La3Pt4 (R-3): calculated and measured properties

### Lattice constant c
| source | value | notes |
|---|---|---|
| DFT (r2SCAN) | 5.825 Å | calculated |
| expt. | 5.83 Å | rhombohedral Pu3Pd4-type, hexagonal setting, powder XRD |

### Debye temperature
| source | value | notes |
|---|---|---|
| DFT (r2SCAN) | 165 K | calculated |
| expt. | 178 K | with under 20% LaPt₂ impurity, from the heat capacity, on a polycrystal |